Al1 B2 Ga1 N4 [Cm]; SevenNet-l3i5 (machine-learned potential); volume 8.4 Å³ per atom
Ni1 Te5 [Cmmm], P = 1.5 GPa; DFT-LDA; volume 26.9 Å³ per atom
In1 Ni3 Si2 [P6/mmm]; DFT-LDA; volume 13.3 Å³ per atom
Mg3 S1 Te3 Zn1 [R3m]; MACE-MPA-0 (machine-learned potential); volume 30.4 Å³ per atom
Cd1 Mg1 S4 Zn2 [I-42m]; r2SCAN meta-GGA; volume 21.7 Å³ per atom
HfPt2S3Se3 [P3m1]; vdW-DF3-opt2; volume 20.6 Å³ per atom
beta-Ga2O3 [C2/m], (010) in-plane biaxial strain of +1.5%; GFN1-xTB (tight binding); volume 11.4 Å³ per atom [observed: unstrained Ga2O3 (C2/m): volume 10.44 Å³/atom (273 K, diffraction)]
Mg2 Pt1 Zn3 [R-3m]; r2SCAN meta-GGA; volume 15.9 Å³ per atom